{"formula": "MnPtPdNi5", "sg": "P4/mmm, no. 123", "xc": "r²SCAN", "magnetic moment [μB per atom]": 1.00}
{"formula": "Cu2HfSe3", "sg": "P2_1/m, no. 11", "case": "sheet, N = 2 layers", "xc": "HISS+SOC", "calculated smallest direct gap [eV]": 1.434, "hole mass (harmonic mean over directions) [m_e]": 0.510}
{"formula": "Pb3Sn2S4Se", "sg": "I4mm, no. 107", "case": "(100) surface plane, 6.2-Å-thick slab", "xc": "r²SCAN", "remark": "doubtful: the cells may differ in a second way, such as a distortion that only some of them made, so their differences needn't come from the stated change", "calculated smallest direct gap [eV]": 0.847}
{"formula": "Bi3S4", "sg": "R-3m, no. 166", "case": "sheet, number of layers: 1", "xc": "r2SCAN+D3(BJ)", "calculated band gap [eV]": 0.00}
{"formula": "VSn2O6", "sg": "C2/m", "xc": "r2SCAN+SOC", "calculated band gap [eV]": 0.82}
{"formula": "Pt3TiTeSe7", "sg": "Cm, no. 8", "xc": "MACE-MPA-0 (machine-learned potential)", "remark": "doubtful: it includes the strain energy of another functional's geometry", "formation energy [eV per atom]": -0.49}
{"formula": "K2MnHgCl6", "sg": "P-1", "case": "(110) surface, 14.4 Å film", "xc": "r²SCAN", "remark": "not the ground state", "largest spin moment on one atom [μB]": 4.401}
{"formula": "FePt2Au", "sg": "R-3m", "case": "(11-20) surface, 5.5 Å film", "xc": "PET-OMat-S (machine-learned potential)", "surface energy [J/m²]": 1.72}
{"formula": "ordered PbSe0.5Te0.5", "sg": "P4/nmm, no. 129", "case": "(100) surface plane, 8.9-Å-thick slab", "xc": "HSE12", "calculated smallest direct gap [eV]": 1.633, "lab value": "bulk PbSe0.5Te0.5 (alloy, Fm-3m): band gap = 0.3 eV (300 K, optical gap)"}
{"formula": "zircon-type HfSiO4", "case": "substitutional Rh on the Hf site (RhHf), on 1 of 8 sublattice sites", "xc": "r²SCAN", "net spin moment of the cell [μB]": 1, "largest spin moment on one atom [μB]": 0.553}
{"formula": "Pd4Te", "sg": "P-42_1c, no. 114", "case": "(110) surface plane, 15.2-Å-thick slab", "xc": "HISS", "remark": "doubtful: it includes the strain energy of another functional's geometry", "surface energy [J/m²]": 1.24}
{"formula": "Ca5LaN4", "sg": "C2/m, no. 12", "case": "(100) surface plane, 22.7-Å-thick slab", "xc": "PBEsol", "work function [eV]": 3.07}